DFT results

## Mn2Ga2Si [P-3m1]
PET-OMat-S (machine-learned potential) results
V/N: 14 A^3/atom

## VPO5 (oxovanadium(V) phosphate) [C2/c, no. 15]
LAK results
V/N: 11 A^3/atom
experimental value: VPO5 (Pnma): volume 11.87 Å³/atom (diffraction)

## Ag2HgGeO4 [Ama2]
GGA-PBEsol results
V/N: 15 A^3/atom

## TiO2 (titanium(IV) oxide) [P63/mmc, no. 194]
Buckingham (force field) results
V/N: 25 A^3/atom
experimental value: TiO2 (P42/mnm): volume 10.40 Å³/atom (diffraction)

## RuIrNi3Al5 [P4mm, no. 99], biaxially strained by +1% in the (001) plane
PET-OMAD-S (machine-learned potential) results
V/N: 13 A^3/atom

## Li2MgSi [F-43m, no. 216]
revTPSS results
V/N: 16 A^3/atom

## IrSbTe [P213, no. 198], biaxially strained by +1% in the (111) plane
GGA-PBEsol results
V/N: 22 A^3/atom

## Ta7Mo [C2/m, no. 12]
EAM (force field) results
V/N: 18 A^3/atom

## Rb3TcO4 [I-42m, no. 121]
r²SCAN results
V/N: 21 A^3/atom

## CuAuBi2Te6 [Cm, no. 8]
r²SCAN results
V/N: 34 A^3/atom

## Nb4Mo3Ru2 [P-3m1]
r2SCAN+rVV10 results
V/N: 16 A^3/atom

## Zr5B4 [R-3m, no. 166]
MACE-MPA-0 (machine-learned potential) results
V/N: 16 A^3/atom